Computed values

With GGA-PBEsol, we obtain for the (010) surface of La5Sn2Ge (Pbam) (6.3 Å film) a vacuum work function of 2.62 eV. With GGA-PBEsol, we obtain for a neutral V_{As} center (next to 4 Ga) in Ga3BNAs3 (P1) (cell size N_atoms = 32) a mean density of states in a window of roughly ±0.4 eV centred on EF of 0.161 states/eV per atom. Calculations on the (110) surface of KNaPdSe2 (Cmc21) (3.6 Å film) with HSE yield a theoretical direct band gap of 1.721 eV. Calculations on a vanadium-on-Hf substitution in HfSnPt2Se8 (P2/m) (on 1 of 4 sublattice sites) with HSE06+SOC (remark: doubtful: the moment doesn't fit the electron count, so bands are partly filled on this k-mesh) yield a theoretical largest energy gap near the Fermi level of 0.451 eV, a M_tot per cell of 2.829 Bohr magnetons, a max. atomic spin moment ms of 1.918 Bohr magnetons and a magnitude of the largest atomic orbital magnetic moment of 0.041 Bohr magnetons. In the lab, GaS (P63/mmc) shows a work function of 5.8 eV (ultraviolet photoemission in ultrahigh vacuum). Calculations on the GaS(010) surface (Pnnm) (film thickness 9.3 Å) with GGA-PBEsol yield a vacuum work function of 4.75 eV. With r²SCAN, we obtain for a neutral V_{Ti} center in ScZrTi2P2 (I4mm) (30-atom simulation cell, with respect to the elemental phases) a formation energy of 1.28 eV. Calculations on the Mg4AgGa5(101) surface (P4/mmm) (film thickness 8.9 Å) with BEEF-vdW yield a theoretical band-gap energy of 0.00 eV. With PET-OMat-S (machine-learned potential), we obtain for a Sb_{Bi} center in Ti6ZnBi (P-6m2) (on 1 of 6 sublattice sites) a substitution energy E_sub of -1.26 eV. Calculations on a neutral V_{Pd} center in ScPdGa5 (P4/mmm) (28-atom simulation cell, with respect to the elemental phases) with r2SCAN+rVV10 yield a formation energy of 1.72 eV. With GGA-PBEsol, we obtain for the Y8Al(110) surface (I4/mmm) (film thickness 22.1 Å) a surface formation energy of 1.07 J/m². Calculations on a Bi_{Sn} center (site 7 of 8) in ordered Sn0.5Ge0.1875Si0.3125 (Pm) (on 1 of 16 sublattice sites) with r²SCAN yield a substitution energy E_sub of 0.73 eV. With HSE, we obtain for Li4Sr4Bi3Sb (I4mm) an enthalpy of formation of -0.99 eV atom⁻¹. Calculations on the Ti2RuNi2Al5(110) surface (P4/mmm) (film thickness 6.2 Å) with r²SCAN yield a surface formation energy of 1.92 J/m². With HSE, we obtain for Ta7Mo (Cmmm) (remark: doubtful: it includes the strain energy of another functional's geometry) an enthalpy of formation of -0.06 eV atom⁻¹. Calculations on a Ti_{Ga} center (site 1 of 2) in MnGa2S3Te (P1) (on 1 of 10 sublattice sites) with GGA-PBEsol yield a M_tot per cell of 24 Bohr magnetons and a max. atomic spin moment ms of 4.054 Bohr magnetons. With DFT-LDA, we obtain for the ScZrRuAg(110) surface (P4mm) (film thickness 4.5 Å) a mean density of states in a window of roughly ±0.2 eV centred on EF of 0.751 states/eV per atom.